{"formula": "trigonal ordered MoSe1.5Te0.5", "sg": "P3m1, trigonal", "case": "under biaxial strain of +1.2% in the (0001) plane", "xc": "GGA-PBE", "harmonic average of the effective mass of holes over crystal directions [m_e]": 1.051}
{"formula": "rhombohedral Ge5Si9", "sg": "R3m, rhombohedral", "case": "+1.5% uniaxial strain parallel to [0001]", "xc": "DFT-LDA", "volume per atom [A^3/atom]": 21.0}
{"formula": "orthorhombic AlInMgO4", "sg": "Imma, orthorhombic", "xc": "r2SCAN meta-GGA", "harmonic average of the effective mass of holes over crystal directions [m_e]": 1.424}
{"formula": "C", "sg": "Fd-3m", "xc": "GFN1-xTB (tight binding)", "incompressibility [GPa]": 530, "experiment": "bulk modulus 446 GPa (diamond)"}
{"formula": "stishovite (SiO2)", "sg": "P42/mnm, tetragonal", "case": "at a pressure of 2.5 GPa", "xc": "r2SCAN+rVV10", "computed direct band gap [eV]": 6.662, "experiment": "SiO2 (P42/mnm) at ambient pressure: optical gap 8.75 eV (single crystal, 290 K, optical absorption threshold)"}
{"formula": "rhombohedral In4BP3As2", "sg": "R3m, rhombohedral", "xc": "GGA-PBE", "formation enthalpy [eV per atom]": 0.04}
{"formula": "monoclinic TiSi2O6", "sg": "C2, monoclinic", "xc": "GGA-PBE", "remark": "doubtful", "me* [m_e]": 6.11}
{"formula": "NaTl", "sg": "Fd-3m", "xc": "GGA-PBEsol", "electronic density of states near the Fermi level (within about 0.2 eV) [states/eV per atom]": 0.345, "mean Fermi velocity ⟨vF⟩ [10⁵ m/s]": 7.022}
{"formula": "rhombohedral HfSSe", "sg": "R3m, rhombohedral", "case": "+2% uniaxial strain parallel to [1-100]", "xc": "PET-MAD-S 1.6 (machine-learned potential)", "strain energy [meV/atom]": 2.100, "uniaxial tensile stress (negative in compression) [GPa]": 1.421}
{"formula": "Cu2NI", "sg": "I-4m2", "case": "at 4 GPa", "xc": "DFT-LDA", "unit cell dimension a [Å]": 3.506, "c [Å]": 11.73, "density [g/cm³]": 6.173, "mean nearest-neighbour distance [Å]": 1.982, "shortest center-to-vertex distance in the I coordination polyhedron [Å]": 2.534, "maximum distance from I to its first-shell neighbors [Å]": 2.534}
{"formula": "monoclinic TiZr2N3", "sg": "C2/m, monoclinic", "case": "-0.8% uniaxial strain parallel to [010]", "xc": "GGA-PBE", "volume per atom [A^3/atom]": 11.3}
{"formula": "tetragonal Hf2Ge", "sg": "I4/mcm, tetragonal", "case": "under biaxial strain of +2% in the (001) plane", "xc": "MACE-MPA-0 (machine-learned potential)", "strain energy [meV/atom]": 12.97, "average in-plane stress (tensile positive) [GPa]": 5.201}
{"formula": "orthorhombic ordered Mg0.5Zn0.5O", "sg": "Pmc21, orthorhombic", "xc": "HSE06@PBE", "computed band gap [eV]": 3.74, "experiment": "Mg0.5Zn0.5O (alloy, P63mc): band gap 4.5 eV (film)"}
{"formula": "monoclinic ordered GeS0.25Se0.5Te0.25", "sg": "Pm, monoclinic", "case": "-2% uniaxial strain parallel to [010]", "xc": "rev-vdW-DF2", "volume per atom [A^3/atom]": 24.2}
{"formula": "Bi2SeTe2", "case": "sheet, -2% uniaxial strain in its plane, at right angles to a shortest lattice vector", "xc": "CHGNet 0.3.0+D3(BJ) (machine-learned potential)", "strain energy [meV/atom]": 0.220, "2D uniaxial stress σ (positive in tension) [N/m]": -0.126}
{"formula": "ZnGaAlO4", "sg": "R3m", "case": "+3.38% shear strain between [11-20] and [1-100]", "xc": "GGA-PBEsol", "strain energy [meV/atom]": 1.803, "shear stress [GPa]": 1.646}
{"formula": "SnHf3O8", "sg": "P3m1", "case": "-1% biaxial strain in the (10-10) plane", "xc": "GGA-PBEsol", "computed direct band gap [eV]": 3.901}
{"formula": "orthorhombic InCuSiO4", "sg": "I212121, orthorhombic", "xc": "LAK", "electronic density of states near the Fermi level (within about 0.4 eV) [states/eV per atom]": 0.455}
{"formula": "tetragonal WTiO5", "sg": "I4mm, tetragonal", "xc": "SevenNet-l3i5 (machine-learned potential)", "volume per atom [A^3/atom]": 18.1}
{"formula": "tetragonal InSc2YN4", "sg": "I-4m2, tetragonal", "case": "under biaxial strain of +1% in the (001) plane", "xc": "GGA-PBE", "out-of-plane strain normal to (001) [%]": -0.688}
{"formula": "monoclinic FeCl2", "sg": "C2/m, monoclinic", "case": "under biaxial strain of +1.5% in the (001) plane", "xc": "GGA-PBEsol", "remark": "not the ground state; doubtful", "electronic density of states near the Fermi level (within about 0.4 eV) [states/eV per atom]": 1.016}
{"formula": "Ti2C", "sg": "R-3m", "xc": "GGA-PBEsol", "electronic density of states near the Fermi level (within about 0.2 eV) [states/eV per atom]": 0.607, "mean Fermi velocity ⟨vF⟩ [10⁵ m/s]": 2.954}
{"formula": "Cu2ZnSnSe4", "sg": "Fmm2", "xc": "GGA-PBE", "density [g/cm³]": 5.427, "mean nearest-neighbour distance [Å]": 2.466, "experiment": "Cu2ZnSnSe4 (I-4): density 5.67 g/cm³"}
{"formula": "K2Au2I3Cl3", "sg": "Fmm2", "xc": "HSE06 hybrid DFT", "computed band gap [eV]": 0.89}